| Crystal | Method | Calculated band gap [eV] | expt. |
|---|---|---|---|
| demicheleite-(Br) (BiBrS) | r²SCAN0 | 3.71 | band gap = 1.95 eV (experimental value quoted from Springer Materials) |